First-principles data

Sn(SeO3)2 in P21/c was studied in r2SCAN, where its calculated electronic band gap equals 4.00 eV.
Within r²SCAN+rVV10, Cs2TiGa2As4 in P42/mcm is found to have a calculated electronic band gap of 0.74 eV.
Within HSE06, Cu3PO4 in Pmn21 is found to have a calculated electronic band gap of 1.90 eV.
Within HSEsol, Sr3SbBr3 in R-3c is found to have a calculated electronic band gap of 0.85 eV.
CaLu2HfO6 in R3 was studied in HSE06, where its calculated electronic band gap equals 6.10 eV.
Within r2SCAN, FeB in Cmcm is found to have a calculated electronic band gap of 0.00 eV. Experiment gives FeB (Pnma) a band gap of 0 eV (a metal, no gap).
Within HSE06, MgBe2O3 in Pbcn is found to have a calculated electronic band gap of 6.96 eV.
Within DD-r²SCANH with spin-orbit coupling, sulvanite-type Cu3TaSe4 in P-43m is found to have a calculated electronic band gap of 2.66 eV. Experiment gives it a band gap of 2.35 eV.
Within HSE06, ThFe4P12 in Im-3 is found to have a calculated electronic band gap of 1.08 eV.
Within r²SCAN+rVV10, RbGeBr3 in P4/mbm is found to have a calculated electronic band gap of 0.62 eV. Measurements on RbGeBr3 (perovskite) find a band gap of 2.74 eV.
NaZnGeF7 in Ima2 was studied in HSE06, where its calculated electronic band gap equals 6.92 eV.
Within DD-r²SCANH with spin-orbit coupling, orthorhombic GeS is found to have a calculated electronic band gap of 1.74 eV. Experimentally, it has a band gap of 1.6 eV.
WIr4Cu5 in P4/mmm was studied in PBE, where its calculated electronic band gap equals 0.00 eV.
Within r²SCAN+U, Mn3O2F6 in C2/m is found to have a calculated electronic band gap of 1.81 eV.
GdMg7Rh2 in P2/m was studied in r2SCAN, where its calculated electronic band gap equals 0.00 eV.
YAu2Zn in Fm-3m was studied in r2SCAN, where its calculated electronic band gap equals 0.00 eV.